Compound & Symmetry & System & Method & Remark & Result & experimental value \\
\hline
ordered PtS$_{0.5}$Se$_{1.5}$ & P3m1 & ε_[11$\bar{2}$0] = -1.2%, uniaxial & PBE+D3(BJ) & - & mean transverse strain 0.489 % & - \\
hcp Ag & - & (0001) biaxial strain, ε = -1.5% & PBEsol & without LO-TO splitting & highest zone-center phonon 177 cm⁻¹ & - \\
Sc2GeSiO7 & Cm & - & SevenNet-0 (machine-learned potential) & without LO-TO splitting & highest zone-center phonon 1040 cm⁻¹ & - \\
LaBiAl2O6 & R32 & - & PBE+D3(BJ) & - & computed band gap 2.66 eV & - \\
Mn$_2$SbPSe$_6$ & R3 & (0001) biaxial strain, ε = +1.2% & rVV10 & - & density of states within about 0.2 eV of the Fermi level 0.360 states/eV per atom; spin polarisation near the Fermi level 91.01 %; largest spin moment on one atom 3.800 μB; energy relative to the unstrained cell 1.910 meV/atom; mean in-plane stress, positive in tension 1.040 GPa & - \\
LaPd2Ge2 & I4/mmm & +2% uniaxial strain along [100] & PBE & - & density of states within about 0.2 eV of the Fermi level 0.534 states/eV per atom; energy relative to the unstrained cell 2.399 meV/atom; uniaxial stress, positive in tension 2.086 GPa & - \\
RuCu4 & R-3m & - & MS2 & doubtful: it includes the strain energy of another functional's geometry & formation energy 0.14 eV per atom & - \\
NbZrPb$_2$O$_6$ & P4/mmm & - & PBE & - & volume 14.2 Å³ per atom & - \\
Ge3Si3N8 & Pm & -0.8% biaxial strain in the (010) plane & LDA & - & electron effective mass 0.47 electron masses & - \\
NbTiBa$_2$S$_6$ & P$\bar{3}$m1 & - & SevenNet-0 (machine-learned potential) & - & volume 23.7 Å³ per atom & - \\
gamma-BeLi$_2$SiO$_4$ & - & (001) biaxial strain, ε = -0.5% & PBEsol & - & computed smallest direct gap 5.695 eV & - \\
MoCSi & I4mm & - & rSCAN & - & density of states within about 0.2 eV of the Fermi level 0.602 states/eV per atom; mean Fermi velocity 4.665 10⁵ m/s & - \\
tetragonal PbTiO3 & P4mm & at 4 GPa & PET-MAD-S 1.6 (machine-learned potential) & - & volume 12.2 Å³ per atom & PbTiO3 (P4mm) at ambient pressure: volume 12.66 Å³/atom (90 K, diffraction) \\
BaLiP & P$\bar{6}$2m & (0001) biaxial strain, ε = +0.8% & PBE+D3(BJ) & - & volume 25.3 Å³ per atom & - \\
B2 AuMn & Pm$\bar{3}$m & (111) biaxial strain, ε = -1.5% & PBE & - & magnetic moment 0.00 μB per atom & - \\
B3 AlP & - & (001) biaxial strain, ε = +0.8% & PBEsol+D3(BJ) & - & hole mass (harmonic mean over directions) 0.407 m_e; energy relative to the unstrained cell 0.950 meV/atom; mean in-plane stress, positive in tension 0.978 GPa & - \\
PbGe$_7$ & P3m1 & - & GFN1-xTB (tight binding) & without LO-TO splitting & highest zone-center phonon 224 cm⁻¹ & - \\
cubic double perovskite Sr$_2$MgTeO$_6$ & - & - & RPBE & - & computed band gap 2.78 eV & - \\
TaV2WO8 & Cmm2 & - & RPBE & not the ground state & magnetic moment 0.25 μB per atom & - \\
GeSi$_2$ & Cm & ε_[010] = +1.6%, uniaxial & Tersoff (force field) & - & volume 23.2 Å³ per atom & - \\
MoP & P6$_3$/mmc & - & WC & - & density of states within about 0.4 eV of the Fermi level 0.436 states/eV per atom & - \\
NbScTe$_2$ & P$\bar{3}$m1 & - & PBE & - & density of states within about 0.2 eV of the Fermi level 0.487 states/eV per atom; mean Fermi velocity 2.652 10⁵ m/s & - \\
YPt2InP & P4/nmm & at 10 GPa & PBEsol & - & density of states within about 0.2 eV of the Fermi level 0.556 states/eV per atom & - \\
TaTi$_2$HfSi$_8$ & Pm & under 8 GPa & PET-MAD-S 1.6 (machine-learned potential) & - & volume 14.0 Å³ per atom & - \\
AlScLa$_2$O$_6$ & P4/mmm & - & PBEsol & - & lattice constant a 5.482 Å; lattice constant c 3.942 Å; density 6.248 g/cm³; mean distance to the nearest neighbour 2.065 Å; shortest distance from Al to its first shell of neighbours 1.851 Å; longest distance from Al to its first shell of neighbours 1.971 Å & - \\
Ga$_8$Pb$_3$ & Immm & - & r2SCAN & - & formation energy 0.06 eV per atom & - \\
GaIn$_2$Se$_2$S & - & nanosheet, uniaxial ε = +1.5% along the shortest lattice translation & CHGNet 0.3.0 (machine-learned potential) & - & energy relative to the unstrained cell 0.371 meV/atom; uniaxial stress, positive in tension 0.178 N/m & - \\
ordered TaSi$_{0.75}$Ge$_{0.25}$ & Pmmm & - & PBEsol & - & density 11.68 g/cm³; mean distance to the nearest neighbour 2.578 Å; lattice constant a 3.537 Å; lattice constant b 4.678 Å; lattice constant c 7.566 Å; mean distance from the Ta site to its 12 nearest neighbours 2.844 Å & - \\
Fe$_4$NdSb$_{12}$ & Im$\bar{3}$ & - & PBE & - & lattice constant a 9.180 Å & a = 9.13 Å (filled skutterudite) \\
ordered WS$_{1.75}$Te$_{0.25}$ & Cm & ε_[100] = -0.8%, uniaxial & PET-MAD-S 1.6+D3(BJ) (machine-learned potential) & - & volume 19.0 Å³ per atom & - \\
β-SnSe & Cmcm & - & r²SCAN+rVV10 & doubtful: the k-points may have missed a band edge, or a crossing of bands & computed smallest direct gap 0.940 eV & SnSe (orthorhombic layered, Pnma): smallest direct gap 1.06 eV (single crystal, 300 K, spectroscopic ellipsometry) \\
marcasite FeS$_2$ & Pnnm & (001) biaxial strain, ε = +1.5% & WC & - & electron effective mass 1.50 electron masses & - \\